Computed values

Calculations on alpha-bismuth ferrite with PBEsol+U yield a static ε_r of 44.8. In the lab, it shows a static permittivity of 40 (300 K, at 9.4 GHz).

Calculations on TiSnO4 (Cmm2) with r2SCAN meta-GGA yield a static ε_r of 28.5.

With HSEsol, we obtain for MgCd3Te4 (Amm2) a static ε_r of 9.2.

With r²SCANh, we obtain for monoclinic CaMo₂O₇ (P2₁) a static ε_r of 5.7.

Calculations on monoclinic GeSi₂O₆ (C2) with r2SCAN meta-GGA yield a static ε_r of 4.9.

With r²SCAN+U, with HSE06's ε∞, we obtain for rhombohedral LaBiFe₂O₆ (R3) a static ε_r of 48.8.

With r²SCANh, we obtain for triclinic TiGeWO₆ (P1) a static ε_r of 46.7.

Calculations on monoclinic ordered Ge₀.₅Si₀.₅As (Pm) with r2SCAN meta-GGA yield a static ε_r of 5.5.

With r2SCAN meta-GGA, we obtain for monoclinic ordered Sn₀.₅Si₀.₅As (P2/m) a static ε_r of 8.4.

With r²SCAN0, we obtain for triclinic HgSi₂O₅ (P-1) a static ε_r of 4.5.

Calculations on Na9Be3B10O21(BO3) (R3) with r2SCAN meta-GGA yield a static ε_r of 5.3.

With HSEsol, we obtain for orthorhombic NaCaBrCl₄ (Pnma) a static ε_r of 10.0.

With r²SCANh, we obtain for trigonal YTiTaO₆ (yttrium titanium tantalate) (P-3) a static ε_r of 30.4. Experimentally, YTiTaO6 (alloy, Pbcn) has a static permittivity of 22.1 (98% dense, microwave post resonator).

Calculations on tetragonal TeO₂ (tellurium dioxide) (I4₁md) with HSE06 hybrid DFT yield a static ε_r of 17.6. Experiment gives TeO2 (paratellurite, P41212) a static permittivity of 23.44 (single crystal, 300 K).

Calculations on orthorhombic SnBrF (Pna2₁) with r2SCAN meta-GGA yield a static ε_r of 22.8.

Calculations on orthorhombic CaCd₂(O₂)₃ (Pbca) with r²SCAN0 yield a static ε_r of 8.6.

Calculations on Mg7Si8O22(O2) (C2/m) with r2SCAN meta-GGA yield a static ε_r of 6.0.

Calculations on monoclinic Ca₂Nb₂O₇ (calcium pyroniobate) (Cc) with r2SCAN meta-GGA yield a static ε_r of 100.2. In experiments on Ca2Nb2O7 (P21), the static permittivity is 45 (298 K, approximate, at 50 MHz).

Calculations on orthorhombic LuAu₂ScSe₂S₂ (Pmc2₁) with r²SCANh yield a static ε_r of 14.0.

With r2SCAN meta-GGA, we obtain for Ba8Hf3Zr5O24 (R-3m) a static ε_r of 46.9.

Calculations on monoclinic Mg₂Zn₃Ti₅O₁₅ (Cc) with r²SCAN+U yield a static ε_r of 28.9.

Calculations on monoclinic LiZnBS₃ (Cc) with r2SCAN meta-GGA yield a static ε_r of 7.7.

With B3LYP, we obtain for GeO2 (C2/c) a static ε_r of 6.8. When GeO2 (phase not stated) is measured, the static permittivity is 7.44 (in the basal plane, 298 K, infrared).

Calculations on trigonal AcZrNbO₆ (P-31c) with r2SCAN meta-GGA yield a static ε_r of 24.6.